DFT results

r2SCAN run on Y₃SbO₆ in R3 finished: volume per atom = 15.4 Å³/atom
r2SCAN run on ZrGe in Fm3̄m finished: volume per atom = 20.5 Å³/atom
HSE06 run on LaBN₂ in P1̄ finished: volume per atom = 12.6 Å³/atom; vs lab value: volume 12.64 Å³/atom (diffraction)
r2SCAN+rVV10 run on L12 AgAu₃ in Pm3̄m finished: volume per atom = 17.1 Å³/atom